How well do first-principles methods describe rock-salt SrSe (Fm-3m)?

TO phonon. Calculations give 134 cm⁻¹ with PBE0, 132 cm⁻¹ with hybrid DFT (HSE06), 149 cm⁻¹ with HSE06+D3, 124 cm⁻¹ with BEEF-vdW, 136 cm⁻¹ with DFT-PBEsol, 127 cm⁻¹ with DFT-PBE, 120 cm⁻¹ with revPBE, 136 cm⁻¹ with r²SCAN-L, 131 cm⁻¹ with AM05, 137 cm⁻¹ with PET-MAD, harmonic, on a structure that the potential relaxed and DFT didn't, 136 cm⁻¹ with optB88-vdW, 124 cm⁻¹ with B3LYP, 138 cm⁻¹ with vdW-DF3-opt2 and 143 cm⁻¹ with DFT (LDA). Experiment gives 141 cm⁻¹.

Direct gap. Calculations give 4.17 eV with GW (G0W0 from PBE), 3.96 eV with GW (G0W0 from LDA), 3.59 eV with mBJ, 3.71 eV with hybrid DFT (HSE06), 2.63 eV with DFT-PBEsol, 4.57 eV with PBE0, 2.88 eV with revPBE, 3.24 eV with DFT (r2SCAN), 2.53 eV with PBEsol+D3(BJ), 4.12 eV with GW (G0W0 from PBEsol), 3.09 eV with r²SCAN-L, 2.65 eV with LDA (VWN), 4.65 eV with GW (G0W0 from r²SCAN) and 2.54 eV with DFT (LDA). Measurements give 4.47 eV (smallest direct gap, NaCl structure, 2 K, at X).

Volume. Calculations give 29.75 Å³/atom with PET-OMAD-S (machine-learned potential), 30.78 Å³/atom with PBE0, 31.61 Å³/atom with LAK, 30.87 Å³/atom with hybrid DFT (HSE06), 30.81 Å³/atom with PET-MAD-S 1.6 (machine-learned potential), 28.53 Å³/atom with PET-OMAD-S+D3(BJ) (machine-learned potential), 30.83 Å³/atom with revTPSS, 31.24 Å³/atom with MACE-MPA-0 (machine-learned potential), 28.86 Å³/atom with DFT (LDA), 30.35 Å³/atom with optB86b-vdW, 29.85 Å³/atom with DFT-PBEsol, 30.19 Å³/atom with PBE+D3(BJ), 30.78 Å³/atom with r²SCANh and 29.23 Å³/atom with HSE06+D3. Experiment gives 30.23 Å³/atom (diffraction).

Band gap. Calculations give 3.27 eV with GW (G0W0 from LDA), 1.94 eV with DFT (LDA), 3.06 eV with mBJ, 3.07 eV with mBEEF, 2.24 eV with DFT-PBE, 3.89 eV with G0W0 with spin-orbit coupling, 2.04 eV with DFT-PBEsol, 3.06 eV with hybrid DFT (HSE06), 2.59 eV with r²SCAN+rVV10, 4.01 eV with GW (G0W0 from r²SCAN), 3.48 eV with GW (G0W0 from PBE), 3.48 eV with GW (G0W0 from PBEsol), 3.97 eV with G0W0 from r²SCAN, on the r²SCAN+rVV10 structure and 2.65 eV with DFT (r2SCAN). Experiment gives 3.73 eV (optical gap, NaCl type, 300 K, absorption edge), 3.81 eV (NaCl type, single crystal, 2 K, indirect, X conduction band to Gamma valence band) and 3.81 eV (single crystal, optical spectra).

Cohesive energy. Calculations give 4.19 eV/atom with DFT-PBE, 4.53 eV/atom with diffusion Monte Carlo on cohesion (with LDA's fixed nodes), 4.71 eV/atom with r²SCAN+rVV10, 4.54 eV/atom with DFT (r2SCAN), 4.32 eV/atom with the RPA on formation and cohesion (on r²SCAN's orbitals) and 4.515 eV/atom with AFQMC on cohesion (with the RPA's size correction). In the lab it is 191 kcal/mol, or 4.14 eV per atom (298 K) and 776 kJ/mol, or 4.02 eV per atom (heats of formation).

Bulk modulus. Calculations give 39 GPa with BEEF-vdW, 44.85 GPa with DFT (r2SCAN), 45.44 GPa with DFT-PBEsol, 43.2 GPa with PBEsol, Reuss's bound at 300 K, on the crystal relaxed again in that, 47 GPa with r²SCAN+rVV10, 46.4 GPa with r²SCAN0, 44.2 GPa with PBE0, 47.7 GPa with OFR2, 45.96 GPa with PET-MAD-S 1.6+D3(BJ) (machine-learned potential), 43.4 GPa with hybrid DFT (HSE06), 47.5 GPa with SCAN, 45.5 GPa with r²SCANh, 50.06 GPa with DFT (LDA) and 43.5 GPa with rVV10. In the lab it is 46.7 GPa (298 K, isothermal), 45.2 GPa (powder) and 43 GPa (NaCl type, mean cation polyhedral modulus, equals crystal's by symmetry).